Computed values

compound; symmetry; case; functional; remark; result; experimental value
L12 Pt₃Ga; -; -; r2SCAN; -; mean atomic volume 14.9 Å³/atom; Pt3Ga (P4/mbm): volume = 14.76 Å³/atom (diffraction)
SrLaFeO4; Cmcm; -; PBEsol; -; "DOS within ~0.4 eV of EF 0.306 states/eV per atom; spin polarisation in the vicinity of the Fermi level -51.40 %"; -
InTiAs2; P3m1; -; HSE03; -; calculated band-gap energy 0.00 eV; -
MoReSe₄; P-6m2; -; r2SCAN; -; spin polarisation in the vicinity of the Fermi level 90.19 %; -
MgZnO2; P-4m2; +0.75% biaxial strain in the (001) plane; r2SCAN; -; "E_strained − E_unstrained 0.419 meV per atom; ⟨σ∥⟩ (tension positive) 0.742 GPa"; -
MoS₂; -; 2D form, +2% uniaxial strain along a shortest lattice vector, other dimensions held; r2SCAN; -; E_vac − E_VBM 6.04 eV; -
SiO₂; I4/mmm; +1% biaxial strain in the (001) plane; r2SCAN; -; calculated Eg (direct) 6.018 eV; unstrained SiO2 (P42/mnm): optical gap = 8.75 eV (single crystal, 290 K, optical absorption threshold)
rutile TiO₂; P4₂/mnm; -; PBE; -; mean atomic volume 10.7 Å³/atom; volume = 10.39 Å³/atom (diffraction)
ordered YSc₀.₅In₀.₅N₂; Cm; -; PET-OMAD-S (machine-learned potential); -; lowest zone-centre optic mode frequency (negative when imaginary) 112.0 cm^-1; -
Y₃Sc₃FeSb₂; Amm2; -1% uniaxial strain along [010]; PET-OMat-S (machine-learned potential); -; "E_strained − E_unstrained 0.491 meV per atom; σ (uniaxial, tension positive) -0.656 GPa"; -
NaZnAs; P4/nmm; +2.25% biaxial strain in the (001) plane; SevenNet-l3i5 (machine-learned potential); -; "E_strained − E_unstrained 3.934 meV per atom; ⟨σ∥⟩ (tension positive) 1.317 GPa"; -
HfSnS₄; P-4m2; -; SCAN; doubtful: it includes the strain energy of another functional's geometry; formation enthalpy -0.86 eV/atom; -